Computed values

compound & symmetry & system & method & remark & result & experiment \\
\hline
Li2MnSiTe4 & I-42m & using the MgLi2SiTe4 cell parameters & TASK & - & largest spin moment on one atom 4.507 μB & - \\
SrAsH & R3m & (0001)-plane biaxial strain: -1.5% & HSE06 & - & lattice constant a 4.698 Å; lattice constant c 10.33 Å; density 4.126 g/cm³; mean distance to the nearest neighbour 1.936 Å; shortest distance from As to its first shell of neighbours 1.544 Å; longest distance from As to its first shell of neighbours 1.544 Å & - \\
ordered Si0.5Sn0.5 & P-3m1 & - & SG4 & - & volume 27 Å³ per atom & - \\
Zr3O & P6_322 & at a pressure of 10 GPa & PET-MAD-S 1.6 (machine-learned potential) & - & volume 17 Å³ per atom & Zr3O (R-3c) at ambient pressure: volume = 17.83 Å³/atom (diffraction) \\
SnZnY & P6_3/mmc & - & PBEsol & - & theoretical band gap 0.0 eV & - \\
Pd2ZrMg & I4mm & - & PBEsol & - & volume 17 Å³ per atom & - \\
PbCuY & P6_3/mmc & - & HSE06 & - & density of states within about 0.2 eV of the Fermi level 0.205 states/eV per atom & - \\
HfZr3O8 & I-42m & +0.75% biaxial strain in the (100) plane & HSE06 & - & theoretical smallest direct gap 5.736 eV; median energy of the optical transitions 9.851 eV & - \\
ordered LiSn0.5Ge0.5S2 & Cm & - & PET-OMat-S (machine-learned potential) & - & bulk modulus 28 GPa & - \\
Ce2GeCl2 & P-3m1 & - & LDA & - & theoretical band gap 0.0 eV & - \\
epsilon-Ag3Sn & Pmmn & - & r2SCAN+D3(BJ)-ATM & - & density of states within about 0.2 eV of the Fermi level 0.268 states/eV per atom & - \\
Mg6Te5Se & C2/m & -3.6% uniaxial strain parallel to [010] & r2SCAN & - & theoretical smallest direct gap 1.296 eV & - \\
Ta2Ba3O3S4 & P6_3 & - & PBEsol & - & energy of formation -2.2 eV per atom & - \\
CuAlTe2 & Pm & - & ωB97X & - & theoretical band gap 5.3 eV & CuAlTe2 (I-42d): band gap = 2.06 eV (approximate) \\
LiNi4Hf & F-43m & - & HSE06 & - & density of states within about 0.2 eV of the Fermi level 0.433 states/eV per atom; shear modulus (Hill average) 76.77 GPa; Young's modulus (Hill average) 198.8 GPa; elastic constant C11 242.9 GPa; elastic constant C12 120.3 GPa; elastic constant C44 89.24 GPa & - \\
CoNb4P & P4/mcc & - & PBEsol & - & energy of formation -0.5 eV per atom & - \\
Mo6Ta & I4/mmm & - & r2SCAN & - & lattice constant a 3.167 Å; lattice constant c 22.25 Å; density 11.26 g/cm³; mean distance to the nearest neighbour 2.723 Å; shortest distance from Mo to another atom 2.712 Å & - \\
SO3 & P2_1/c & +1% uniaxial strain parallel to [001] & SevenNet-0+D3(BJ) (machine-learned potential) & - & volume 14 Å³ per atom & unstrained SO3 (P21/c): volume = 13.78 Å³/atom (diffraction) \\
TiMo3 & Fm-3m & +1% biaxial strain in the (111) plane & PBEsol & - & density of states within about 0.2 eV of the Fermi level 0.783 states/eV per atom; mean Fermi velocity 5.728 10⁵ m/s; energy relative to the unstrained cell 2.409 meV/atom; mean in-plane stress, positive in tension 2.857 GPa & - \\
Hf2TiPd2Ni2Sb4 & Pm & - & BLYP & - & density of states within about 0.4 eV of the Fermi level 0.414 states/eV per atom & - \\
Mg2TiO4 & Imma & - & HSE06 & - & density 3.570 g/cm³; mean distance to the nearest neighbour 1.897 Å; lattice constant a 5.872 Å; lattice constant b 12.04 Å; lattice constant c 8.449 Å; mean distance from the Ti site to its 4 nearest neighbours 1.824 Å & Mg2TiO4 (inverse spinel, Fd-3m): density = 3.55 g/cm³ \\
SnZnAg2Se3Te & Cm & - & MACE-MPA-0+D3(BJ) (machine-learned potential) & - & shear modulus (Hill average) 10.52 GPa; Young's modulus (Hill average) 29.39 GPa; Poisson's ratio (Hill average) 0.397; longitudinal speed of sound in a polycrystal 3.257 km/s; transverse speed of sound in a polycrystal 1.344 km/s; elastic Debye temperature 150.5 K & - \\
HfPbRb2Se4 & P-1 & chemically ordered, P2/m & r2SCAN & - & theoretical band gap 0.9 eV & - \\
SnSrO3 & Imma & +3.6% uniaxial strain parallel to [010] & HSE06 & doubtful & hole mass (harmonic mean over directions) 1.636 m_e & - \\
B1 CaO & - & - & GW (G0W0 from HSE06) & - & theoretical band gap 6.6 eV & optical gap = 6.9 eV (at an unstated temperature) \\
tetragonal ZrSrO3 & I4/mcm & at a pressure of 3 GPa & r2SCAN & - & volume 14 Å³ per atom & ZrSrO3 (Pnma) at ambient pressure: volume = 13.79 Å³/atom (diffraction) \\
Ni7Pd & P-6m2 & - & HISS & - & net moment 0.8 μB per atom & - \\
GeTa2C2Sn & I-4m2 & - & r2SCAN & - & density of states within about 0.2 eV of the Fermi level 0.776 states/eV per atom & - \\
ordered Ga0.4Al0.6P0.2As0.8 & Imm2 & - & MACE-MPA-0 (machine-learned potential) & - & bulk modulus 79 GPa & - \\
BiInHg2Sr & C2/m & (010)-plane biaxial strain: -1% & vdW-DF & - & volume 32 Å³ per atom & - \\
α-SnO & - & +1.2% uniaxial strain parallel to [110] & HSE06+D3(BJ) & - & energy relative to the unstrained cell 1.438 meV/atom; uniaxial stress, positive in tension 2.356 GPa & - \\
ordered Ga0.6Al0.4As & I-4m2 & (001)-plane biaxial strain: +1% & r2SCAN & - & energy relative to the unstrained cell 1.639 meV/atom; mean in-plane stress, positive in tension 1.184 GPa & - \\